MoTe2 (space group P21/m), neutral H interstitial, 24-atom cell
functional: vdW-DF2
electronic density of states near the Fermi level (within about 0.4 eV): 0.383 states/eV per atom

PdSe₂ (palladium selenide) (space group Pa3̄), (001) facet, 12.5 Å thick
functional: LDA
remark: doubtful: it includes the strain energy of another functional's geometry
surface energy γ: 0.51 J/m2

YAlO₃ (yttrium aluminum oxide), slab model of the (112̄0) surface, ~8 Å thick, indexed on the ordered crystal's axes, outermost O replaced by Se
functional: PBE
ionization potential (IP): 6.91 eV

TaNb₃Se₈ (tantalum niobium selenide) (space group P2/m), V(Se)⁰ (site 3 of 4), 24-atom cell, μi = μi(pure element)
functional: PBEsol
defect formation enthalpy ΔHf: 3.32 eV

ZrNbN₂ (zirconium niobium nitride) (space group Pmma)
functional: r2SCAN
electronic density of states near the Fermi level (within about 0.4 eV): 0.396 states/eV per atom

Ta₇NbC₈ (tantalum niobium carbide) (space group C2/m), V(Ta)⁰ (site 1 of 4), supercell size: 32 atoms
functional: PBE
electronic density of states near the Fermi level (within about 0.4 eV): 0.306 states/eV per atom

Bi4 Ge1 Se8 Sn1 (space group Cm), ultrathin sheet, layer number N = 1
functional: PBEsol+D3(BJ)
remark: doubtful
vacuum work function: 5.33 eV

TiMoTe₄ (titanium molybdenum telluride) (space group Pmn2₁)
functional: PET-MAD-S 1.6 (machine-learned potential)
remark: doubtful: it includes the strain energy of another functional's geometry
ΔHf: -0.45 eV per atom

CrB-type CaSi (space group Cmcm)
functional: PBE
ΔHf: -0.54 eV per atom
observed: formation enthalpy = -99.2 kJ/mol (give or take 0.023, at 298 K, from vapour pressures by Knudsen effusion)

Hf-Zr compound HfZr₃ (space group P6̄m2), (112̄0) facet, 4.8 Å thick
functional: PBEsol
electronic density of states near the Fermi level (within about 0.2 eV): 1.577 states/eV per atom

Al3 As2 In1 N2 (space group Pm)
functional: PET-MAD-S 1.6 (machine-learned potential)
volume per atom: 17.3 Å3/atom

C1 N1 Nb1 Ta1 (space group R3m), Sb(Nb), substituted fraction x = 1/7
functional: MACE-MPA-0 (machine-learned potential)
substitutional energy: 5.04 eV

rock-salt HfN (space group Fm-3m)
functional: r2SCAN
bulk elastic modulus: 292 GPa
observed: bulk modulus = 260 GPa

tetragonal LiInO₂
functional: MACE-MPA-0 (machine-learned potential)
volume per atom: 11.4 Å3/atom

Ag (space group R-3m), (11-20) surface, 7.2 Å film
functional: PBEsol
surface energy γ: 1.14 J/m2
observed: Ag (Fm-3m): mean surface energy = 1.14 J/m²

PtNi₃Si₄ (platinum nickel silicide) (space group Pm), Pd(Ni) (site 3 of 3), with 16.7% palladium
functional: PBEsol
electronic density of states near the Fermi level (within about 0.4 eV): 0.311 states/eV per atom